Calculated properties

* Ba3Mo2O7 in I4/mmm: DFT-r2SCAN volume per atom 14.8 Å3/atom
* Mg35Se in Cm: DFT-r2SCAN volume per atom 22.5 Å3/atom
* KTa8B2Te8 in Cm: DFT-r2SCAN volume per atom 27.0 Å3/atom
* MgTi7Al8 in I4/mmm: DFT-r2SCAN volume per atom 16.3 Å3/atom
* BaZn3(NH2)3ClF4 in P1: DFT-r2SCAN volume per atom 14.1 Å3/atom
* ordered Ga0.5Al0.5GeSe in R3m: r2SCAN+rVV10 volume per atom 24.1 Å3/atom
* Nb2S in P4/nmm: DFT-r2SCAN volume per atom 17.6 Å3/atom
* RbYHf2O6 in P4/mmm: r2SCAN+rVV10 volume per atom 16.6 Å3/atom
* TaMo4C5 in P63/mmc: DFT-PBEsol volume per atom 10.3 Å3/atom
* Y2AlCr2F15 in Pba2: DFT-r2SCAN volume per atom 15.7 Å3/atom
* Ni2OsTe6 in P-31m: DFT (LDA) volume per atom 22.2 Å3/atom
* NiAs-type MgTe: r2SCAN+rVV10 volume per atom 26.0 Å3/atom [experiment: MgTe (P63mc): volume 32.42 Å³/atom (diffraction)]
* Ta8WN9 in R3m: DFT-r2SCAN volume per atom 10.7 Å3/atom
* Sc3HfN in P63/mmc: DFT-r2SCAN volume per atom 18.9 Å3/atom
* Na4Li3Ag2Mg3Te8 in P1: DFT-r2SCAN volume per atom 27.9 Å3/atom
* Mg3BeTe4 in Pmn21: DFT-r2SCAN volume per atom 30.7 Å3/atom
* Ba4Zn2O in I4/mmm: DFT-r2SCAN volume per atom 35.0 Å3/atom
* AgGa6Br6Cl5 in P1: rev-vdW-DF2 volume per atom 28.7 Å3/atom
* Rb4Hf5O12 in R-3: r2SCAN+rVV10 volume per atom 16.0 Å3/atom
* Y17Zr2N21 in C2/m: DFT-r2SCAN volume per atom 14.1 Å3/atom
* NiCuZn2 in P4/mmm: DFT-r2SCAN volume per atom 12.0 Å3/atom
* ordered SrSmGa0.75Al0.25O4 in P4mm: rev-vdW-DF2 volume per atom 13.4 Å3/atom
* BiMg2O2(PO4) in Cmcm: r2SCAN+rVV10 volume per atom 12.1 Å3/atom [experiment: BiMg2O2(PO4) (Pnma): volume 12.25 Å³/atom (diffraction)]
* beta-In2S3: DFT-HSE06 volume per atom 24.0 Å3/atom [experiment: volume 23.49 Å³/atom (293 K, diffraction)]